Computed values

hexagonal close-packed Ti
functional: SevenNet-0 (machine-learned potential)
compression modulus: 99 GPa
expt.: bulk modulus 110 GPa (polycrystal, 99.0% Ti, annealed bar)

rhombohedral LiGaTe2 [R3m]
functional: PBE
compression modulus: 24 GPa

trigonal HfZrVN3 [P-3m1]
functional: MACE-MPA-0 (machine-learned potential)
compression modulus: 253 GPa

monoclinic Sc5AlN6 [C2/m]
functional: SevenNet-0+D3(BJ) (machine-learned potential)
compression modulus: 221 GPa

rhombohedral Hf3Nb3Si2 [R32]
functional: MACE-MPA-0 (machine-learned potential)
compression modulus: 177 GPa

cubic AlCNi3 [Pm-3m], same cell size and shape as MgCNi3
functional: MACE-MPA-0 (machine-learned potential)
compression modulus: 163 GPa

BiSb7 [R3m]
functional: r2SCAN+D3(BJ)
compression modulus: 39 GPa

orthorhombic ordered In0.75Al0.25P [Pmm2], same cell size and shape as In3AlAs4
functional: PBEsol
compression modulus: 42 GPa

monoclinic YInN2 [C2/m], C2/m ordering
functional: PET-OMat-S (machine-learned potential)
compression modulus: 147 GPa

fcc Cu
functional: GFN1-xTB (tight binding)
compression modulus: 72 GPa
expt.: bulk modulus 137 GPa

tetragonal ordered Cd0.5Zn0.5Se [I-42d]
functional: LDA
compression modulus: 63 GPa

trigonal ordered Ga0.625Al0.375S [P3m1]
functional: PET-OMat-S+D3(BJ) (machine-learned potential)
compression modulus: 35 GPa

cubic VRuSb [F-43m], same cell size and shape as NbRuSb
functional: PET-OMat-S+D3(BJ) (machine-learned potential)
compression modulus: 91 GPa

rhombohedral LiSbTe2 [R-3m]
functional: PBEsol
compression modulus: 38 GPa

cubic Nb3Si [Pm-3n], same cell size and shape as Mo3Si
functional: PET-OMat-S (machine-learned potential)
compression modulus: 321 GPa

hexagonal ZnSe [P6222]
functional: PET-OMAD-S+D3(BJ) (machine-learned potential)
compression modulus: 77 GPa
expt.: ZnSe (zincblende, F-43m): bulk modulus 62.4 GPa

rhombohedral ordered ZnSn0.5Ge0.5O3 [R3]
functional: rigid-ion Morse (force field)
compression modulus: 210 GPa

Ba2Hf2SiCl5 [Immm]
functional: PET-OMAD-S (machine-learned potential)
compression modulus: 39 GPa

rhombohedral ordered InSb0.2As0.8 [R3m]
functional: MACE-MPA-0 (machine-learned potential)
compression modulus: 48 GPa

trigonal Co2Cu [P-3m1]
functional: EAM (force field)
compression modulus: 151 GPa

Zr2AlBiTe2 [P-4m2]
functional: MACE-MPA-0 (machine-learned potential)
compression modulus: 79 GPa

cubic Li2PtCd [F-43m]
functional: PET-OMAD-S (machine-learned potential)
compression modulus: 74 GPa

TaNbSb2 [Imm2]
functional: PET-MAD-S 1.6 (machine-learned potential)
compression modulus: 119 GPa

monoclinic In2Ga2N3Sb [Pm]
functional: PET-MAD-S 1.6 (machine-learned potential)
compression modulus: 96 GPa